BaLaAu4 [P6/mmm]
functional: r²SCAN
D(EF) with spin-orbit interaction: 0.65 per eV per atom

VPd8In2 [C2/m]
functional: r²SCAN
resistivity–mean free path product along the worst axis: 24.4 ×10⁻¹⁶ Ω m²

SrMnNiAs2 [I-4m2]
functional: r²SCAN
atomic volume: 19.8 Å³ per atom

TlBi(SO4)2 [R-3]
functional: r²SCAN
atomic volume: 15.5 Å³ per atom
lab value: TlBi(SO4)2 (P-1): volume = 14.17 Å³/atom (diffraction)

Sr3La2Pt4Zn2 [P-3m1]
functional: r2SCAN+rVV10
Zn quadrupolar coupling constant CQ (absolute value): 27.7 MHz
max. NQR freq. (Zn): 8.30 MHz

Sr2BiAlTe5 [Cmc21]
functional: r2SCAN+rVV10
Bi 6s orbital occupancy per atom: 2.0
occupied Bi 6s band center relative to the valence band maximum: -10.43 eV
Bi 6p orbital occupancy per atom: 2.5
Al 3p orbital occupancy per atom: 1.9
Te 5s orbital occupancy per atom: 1.8
occupied Te 5s band center relative to the valence band maximum: -10.36 eV

Ba5Nb3O3F20 [P63/m]
functional: r2SCAN shifted to the HSE06 gap
static refractive index n(0): 1.62
electronic dielectric constant: 2.63
optical constant n at 589 nm: 1.64
long-wavelength Δn: 0.003
refractive-index anisotropy at 589 nm: 0.004
Abbe coefficient: 42

Ba7Bi2SbO2 [I4/mmm]
functional: r2SCAN+rVV10
Sb 5s orbital occupancy per atom: 1.8
barycentre of the filled part of the Sb 5s band referenced to the Fermi energy: -9.45 eV
Sb 5p orbital occupancy per atom: 4.8
barycentre of the filled part of the Sb 5p band referenced to the Fermi energy: -2.73 eV
O 2p orbital occupancy per atom: 5.3
barycentre of the filled part of the O 2p band referenced to the Fermi energy: -4.36 eV

Sc2Zn3Al [P63/mmc]
functional: r²SCAN
width of the energy range where the principal components of Re ε differ in sign: 0.00 eV
interband ε2 averaged over 800–2500 nm: 43

YMgPd2 [P4/mmm]
functional: r²SCAN
principal component of the electric field gradient at the yttrium site: -1.61 ×10²¹ V/m²
Y quadrupolar asymmetry parameter ηQ: 0.00
principal component of the electric field gradient at the magnesium site: 0.41 ×10²¹ V/m²
Mg quadrupolar asymmetry parameter ηQ: 0.00
Mg quadrupolar coupling constant CQ (absolute value): 1.96 MHz
max. NQR freq. (Mg): 0.589 MHz

ZrCoRhZn [F-43m]
functional: r²SCAN
shear modulus: 58.4 GPa
Young's modulus: 156 GPa
Poisson's ratio (μ): 0.33
mass per unit volume: 9.00 g/cc
B: 157 GPa
universal elastic anisotropy index: 0.83

CaNi2Al2 [P4/nmm]
functional: r²SCAN
B0: 92 GPa

MgHf2Au6 [C2/m]
functional: r²SCAN
atomic volume: 18.2 Å³ per atom

C10H8ClN3O2 [P-1]
functional: r2SCAN+rVV10
C 2p orbital occupancy per atom: 2.6
occupied C 2p band center relative to the valence band maximum: -5.14 eV
H 1s orbital occupancy per atom: 0.6
occupied H 1s band center relative to the valence band maximum: -5.62 eV
O 2p orbital occupancy per atom: 4.4
occupied O 2p band center relative to the valence band maximum: -4.40 eV

RbBe2InF8 [C2/m]
functional: HSE
theoretical bandgap energy: 7.46 eV

KPdSn [C2/m]
functional: r²SCAN
Sn 5p orbital occupancy per atom: 2.9
barycentre of the filled part of the Sn 5p band referenced to the Fermi energy: -2.22 eV